First-principles data

PBE predicts that AuC6 (space group P6/mmm) (6 GPa) has a calculated E_gap of 0.0 eV. PBEsol predicts that BAl2N3 (space group P3m1) has a Hill shear modulus of 111.7 GPa, a Young's modulus (Voigt–Reuss–Hill average) of 288.7 GPa, an elastic stiffness c11 of 368.9 GPa, an elastic stiffness c12 of 193.2 GPa and an elastic stiffness c13 of 95.71 GPa. MACE-MPA-0 (machine-learned potential) gives PbCuO2 (space group P4/mmm) a bulk modulus B_0 of 103 GPa. r2SCAN gives InGaN2 (space group P-4m2) a calculated E_gap of 0.7 eV. In the lab, In0.5Ga0.5N (alloy, wurtzite, P63mc) shows a band gap of 1.75 eV (film, 295 K, optical absorption). PBEsol gives Cs4V2S5 (space group Cm) ((010)-plane biaxial strain: -0.8%) a calculated E_gap of 0.0 eV. r2SCAN gives diamond cubic Sn a polycrystalline Poisson's ratio ν (Hill average) of 0.256, a hardness (Vickers, empirical estimate) of 3.831 GPa, an isotropic aggregate V_P of 3.726 km s⁻¹, a transverse sound velocity v_t of the polycrystalline aggregate of 2.134 km s⁻¹ and a Debye temperature from elastic wave velocities of 215.0 K. Experimentally, it has a Debye temperature of 210 K (gray). Experimentally, Sn (I41/amd) has a transverse speed of sound of 1.7 km/s (approximate). Experimentally, Sn (beta (white tin), I41/amd) has a Poisson's ratio of 0.33. Experimentally, Sn (body-centred tetragonal, I41/amd) has a Knoop hardness of 7 kgf/mm², or 0.069 GPa. Experimentally, Sn (phase not stated) has a longitudinal speed of sound of 3.32 km/s (plate (bulk) velocity). MACE-MPA-0 (machine-learned potential) predicts that GdLaO3 (space group P3m1) has a formation energy of -3.6 eV/atom. PBEsol predicts that beta-Sn3N4 (space group P63/m) ((0001)-plane biaxial strain: +2%) has a mean atomic volume of 17 Å³/atom.